Simulation summary

| Formula | Space group | Theory | Remark | Mean atomic volume [A^3/atom] | observed |
|---|---|---|---|---|---|
| orthorhombic Zn<sub>2</sub>SnO<sub>4</sub> | Cmmm | DFT (LDA) | - | 11.5 | - |
| orthorhombic Pb<sub>3</sub>CdSeTe<sub>3</sub> | Amm2 | r2SCAN+rVV10 | - | 31.5 | - |
| TiP2S6 | R3 | HSE06+D3 | - | 22.7 | TiP2S6 (Fdd2): volume = 24.13 Å³/atom (diffraction) |
| cubic CrMn<sub>2</sub>Ni | Fm-3m | DFT-r2SCAN | doubtful: the run may have ended in a false, metastable or unconverged electronic or spin state | 14.0 | - |
| orthorhombic BaSi<sub>2</sub> | Cmmm | DFT-PBEsol | - | 24.4 | BaSi2 (P-3m1): volume = 25.20 Å³/atom (diffraction) |
| monoclinic Sr<sub>6</sub>Se<sub>2</sub>Te<sub>3</sub>S | Cm | DFT-PBEsol | doubtful: it relaxed to a cell whose proportions differ from the given one's by over 8% | 32.2 | - |
| beta-CoAl | - | r2SCAN+rVV10 | - | 11.2 | - |
| monoclinic MgZn<sub>3</sub>La<sub>4</sub>Sn<sub>4</sub> | C2/m | r2SCAN+SOC | - | 27.1 | - |
| ZrPt4S5Se5 | Cm | r2SCAN+D3(BJ)-ATM | - | 21.5 | - |
| triclinic AlGaBi<sub>2</sub>V<sub>4</sub>O<sub>16</sub> | P1 | DFT-PBEsol | - | 11.3 | - |
| CsRbNa4Ag6P4 | P2/m | DFT-HSE06 | - | 24.8 | - |
| SrSnS3 | R-3 | MACE-MPA-0+D3(BJ) (machine-learned potential) | - | 25.4 | - |
| monoclinic SiTe<sub>2</sub> | P2<sub>1</sub>/c | HSE06+D3 | - | 34.7 | - |
| Zr4N5 | C2/m | DFT-PBEsol | - | 12.9 | - |
| hexagonal PbGe<sub>5</sub>Se<sub>6</sub> | P-62m | HSE12s | - | 23.7 | - |
| orthorhombic TaAg<sub>6</sub>Pt<sub>2</sub> | Immm | EAM (force field) | - | 16.2 | - |
| monoclinic AgAuSb<sub>2</sub>Te<sub>2</sub> | Cm | DFT-HSE06 | doubtful: it relaxed to a cell whose proportions differ from the given one's by over 8% | 28.8 | - |
| HfTiMoPd | P4mm | DFT-r2SCAN | - | 16.9 | - |
| trigonal RaCa<sub>2</sub>As<sub>2</sub> | P-3m1 | DFT-r2SCAN | - | 34.3 | - |
| Al2S3 | Cmc21 | r2SCAN+D3(BJ) | - | 19.4 | - |
| monoclinic Ti<sub>2</sub>NbGe | P2<sub>1</sub>/m | r2SCAN+D3(BJ)-ATM | - | 16.1 | - |
| orthorhombic ZrSeS | Imma | GFN1-xTB (tight binding) | - | 25.3 | - |
| monoclinic Pd<sub>10</sub>ZnAg | C2/m | HISS | - | 15.0 | - |
| ilmenite-type ZnSiO<sub>3</sub> | R-3 | DFT-r2SCAN | - | 9.0 | ZnSiO3 (C2/c): volume = 11.05 Å³/atom (diffraction) |
| hexagonal Y<sub>6</sub>Ni<sub>2</sub>LiCu<sub>3</sub>Al<sub>6</sub> | P-6 | PET-OMat-S (machine-learned potential) | - | 19.2 | - |
| monoclinic Ni<sub>2</sub>ZnPb<sub>4</sub> | C2/m | HISS | - | 21.5 | - |
| monoclinic Mg<sub>5</sub>Ag<sub>6</sub>Pb | C2/m | DFT-r2SCAN | - | 18.9 | - |
| cubic HfNH | F-43m | DFT-HSE06 | - | 10.0 | - |
| monoclinic Y<sub>2</sub>Co<sub>2</sub>In | C2/c | DFT-r2SCAN | - | 20.4 | - |
| rhombohedral Zn<sub>4</sub>TeSe<sub>3</sub> | R-3m | HSE06+D3 | - | 24.6 | - |
| rhombohedral Ga<sub>3</sub>AlP<sub>3</sub>Sb | R3m | DFT-PBEsol | - | 22.2 | - |
| K2AuBr4 | P4/mmm | rSCAN | - | 34.1 | - |